{"compound": "Mn12F23", "space_group": "Pmm2", "method": "r2SCAN+U+rVV10", "volume [Å³/atom]": 13.2}
{"compound": "Y4NiPt3", "space_group": "Pm, #6", "method": "DFT (r2SCAN)", "bulk modulus [GPa]": 102}
{"compound": "Li2MgSiO4", "space_group": "I-42m", "method": "DFT (r2SCAN)", "net moment [μB/atom]": 0.00}
{"compound": "CoMnPN3", "space_group": "P2_1, #4", "method": "r2SCAN+rVV10", "spin polarisation of a current along its best direction [%]": 0.0, "largest altermagnetic splitting [eV]": 0.00, "mean altermagnetic splitting [eV]": 0.000, "lead of the best altermagnetic order over the best other [meV per magnetic atom]": -61.4}
{"compound": "half-Heusler CePtBi", "method": "DFT (r2SCAN)", "energy of formation [eV/atom]": -1.12}
{"compound": "SrPdB2O5", "space_group": "P1, #1", "method": "DFT (r2SCAN)", "density [g/cm³]": 4.44, "cohesive energy [eV/atom]": 5.89}
{"compound": "KC8Br", "space_group": "Cmmm, #65", "method": "r2SCAN+rVV10", "density [g/cm³]": 2.47, "energy above competing phases [meV/atom]": 46, "cohesive energy [eV/atom]": 6.76, "states at Fermi level [per eV per atom]": 0.00}
{"compound": "Ba4ZrRu3O12", "space_group": "R-3m", "method": "DFT (r2SCAN)", "net moment [μB/atom]": 0.00}
{"compound": "Li4MoTc2O12", "space_group": "Pnma, #62", "method": "hybrid DFT (HSE06)", "computed band gap [eV]": 3.54}
{"compound": "BaFe4O7", "space_group": "P1", "method": "r2SCAN+U", "density [g/cm³]": 4.96}
{"compound": "rubidium tin trichloride", "space_group": "R3m, #160", "method": "DFT (r2SCAN)", "volume [Å³/atom]": 52.0}
{"compound": "Y3Rh2As2", "space_group": "R-3m, #166", "method": "DFT-PBE", "volume [Å³/atom]": 23.1}
{"compound": "MgCu2Si2", "space_group": "I4/mmm, #139", "system": "(101) slab", "method": "DFT (r2SCAN)", "surface energy [J/m2]": 1.05}
{"compound": "B2 NiGa", "space_group": "Pm-3m", "method": "DFT (r2SCAN)", "shear modulus [GPa]": 50.5, "Young's modulus [GPa]": 138}
{"compound": "Cs3MnCl5", "space_group": "P6_3/mcm, #193", "method": "r2SCAN+rVV10", "volume [Å³/atom]": 31.4}
{"compound": "cubic sodium bismuthide", "method": "hybrid DFT (HSE06)", "computed least direct gap [eV]": 0.18, "experiment": "Na3Bi (P63/mmc): band gap 0.36 eV (film, 1 layer, 5 K, scanning tunnelling spectroscopy)"}